Computed values

Calculations on γ-tellurium dioxide(100) surface (6.4 Å film) with HISS yield an ionization potential of 7.70 eV.
Calculations on Ti3MoC4 (titanium molybdenum carbide) (I4/mmm) with PET-OMat-S (machine-learned potential) (remark: without LO-TO splitting) yield a highest zone-center phonon frequency of 632 cm⁻¹.
Calculations on B substituting for N (site 4 of 4) in Nb5WC2N4 (P3m1) (1 in 16) with r2SCAN yield a density of states within about 0.4 eV of the Fermi level of 0.339 states/eV per atom.
With LDA, we obtain for bismuth selenide(0001) surface (R-3c) (9.7 Å film) a calculated band gap of 0.80 eV. When bulk Bi2Se3 (trigonal layered, R-3m) is measured, the band gap is 0.2 eV (optical measurement).
With PBEsol, we obtain for Hf3GaN (hafnium gallium nitride) (Cmcm) a bulk modulus of 170 GPa.
With optB86b-vdW, we obtain for Te substituting for Se in beta-InSe (P63/mmc) (1 in 16) (remark: doubtful: it includes the strain energy of another functional's geometry) a substitution energy of 0.49 eV.
With rVV10, we obtain for a neutral F interstitial in BiSF (Pnma) (24-atom cell, from the pure elements) a formation energy of -0.67 eV.
Calculations on a 2D sheet of CBiO3 with HISS yield a calculated widest gap near the Fermi level of 3.702 eV and a calculated gap between filled and empty levels of 3.702 eV.
Calculations on Sn substituting for As in AsOF (Pna21) (1 in 8) with BEEF-vdW yield a net spin moment of the cell of 1 μB and a largest spin moment on one atom of 0.363 μB.
Calculations on ZnSc2Ni intermetallic (P4/mmm) with r2SCAN yield a lattice constant a of 3.212 Å, a lattice constant c of 6.633 Å, a density of 5.194 g/cm³, a mean distance to the nearest neighbour of 2.777 Å and a mean distance from Zn to its 12 nearest neighbours of 2.995 Å.
Calculations on the (11-20) surface of Zr2GaN (R3m) (4.8 Å film) with r2SCAN yield a mean distance to the nearest neighbour of 2.267 Å, a distance between the film's outermost nuclei of 3.172 Å and a shortest distance between two atoms of 2.063 Å.
With r2SCAN+D3(BJ), we obtain for Pt substituting for In in chalcopyrite AgInSe2 (I-42d) (1 in 8) (remark: doubtful: it includes the strain energy of another functional's geometry) a substitution energy of 2.87 eV.
With r2SCAN, we obtain for the (0001) surface plane of Fe2Ga3 intermetallic (P-3m1) (9.8 Å film) a net magnetic moment of 0.99 μB per atom.
With r2SCAN, we obtain for the (101) surface plane of Zr4NiCu intermetallic (P4/mcc) (8.0 Å film) a work function of 3.52 eV.
With PBEsol+D3, we obtain for a sheet of SnGeSb4Te8 (Pm) (1 layer) (remark: doubtful: it includes the strain energy of another functional's geometry) a formation energy of -0.05 eV per atom.
With PBEsol, we obtain for Ga13Pb2As12Sb3 (Cm) (close pair) an interaction energy of the pair (negative for attraction) of 0.000 eV.